Calculated properties

At the r²SCAN+U level, corundum-type Co4Nb2O9 shows a maximum atomic magnetic moment μ_max of 2.59 Bohr magnetons, a volume magnetization μ0M of 0.00 T and a ferromagnetic stabilization energy relative to the lowest competing magnetic order of -4 meV per magnetic atom. In experiments on it, the ordered moment is 2.32 μB (trigonal, for Co, neutron diffraction).
At the r²SCAN with the coupling to phonons level, ZrNbAl6 [Fm-3m] (spin-orbit: if heavy) shows a linear specific heat coefficient γel (r2SCAN, incl. any SOC correction) of 15.07 mJ/(mol K²).
According to r²SCAN+U+rVV10, SrNiO3 [C2/m] has a shear modulus G of 54 GPa and a Young's modulus of 141 GPa.
According to r²SCAN, Ca3Mg2Hg3 [P63/mcm] has a plasma frequency anisotropy ωp,mid/ωp,max along the principal axes of 1, a planar-surface αs of 31 %, a T_vis (daylight, 10 nm thick film) of 28 %, a −Re(ε)/Im(ε) at a wavelength of 555 nm of 0.95, a power reflection coefficient at 555 nm of 69 % and a reflectance contrast between polarisations at 555 nm of 9 points.
At the r²SCAN+rVV10 level, the (001) surface of LiMg2Sc2AsS4 [C2/m] shows a surface formation energy of 0.8 J m⁻².
According to r²SCAN+rVV10, AgCd2GaSe2S2 [Cm] has a V/N of 25 Å³/atom.
According to r²SCANh, Mg4Si3As6Te [R3] has an enthalpy of formation of -0.5 eV atom⁻¹.
According to r²SCAN, ScSb3Te6 [R-3m] has an ε_elec from r2SCAN of 20.68.
According to Meep, on r²SCAN with the gap of HSE06, pyrochlore Bi2Sn2O7 [Fd-3m] has a zone efficiency of a planar lens at 633 nm of 45 %.
At the r²SCAN level, Hf3TaV3C3Cl8 [P3m1] shows an enthalpy of formation of -1.5 eV atom⁻¹.
According to r²SCAN, the (3 1 1) surface plane of Mg2RuO4 [Fd-3m] (remark: may be polar) has a surface formation energy of 1.3 J m⁻².
According to isotropic Eliashberg theory in r²SCAN, Er4Pt3Ga [Pmm2] has a superconducting critical temperature Tc from the isotropic Eliashberg equations of 0.3 K.
According to r²SCAN, LaHfN2 [R-3m] has a bulk modulus of 195 GPa.
According to r²SCAN, NiCd [Cmmm] (no spin) has a V/N of 15 Å³/atom. Experimentally, NiCd (Fd-3m) has a volume of 15.41 Å³/atom (293 K, diffraction).
According to r²SCAN+D4, BiAl2Te3 [P-3m1] has a calculated minimum direct band gap of 0.73 eV.
At the r²SCAN+rVV10 level, AgHgZn [I4mm] shows an enthalpy of formation of 0.1 eV atom⁻¹.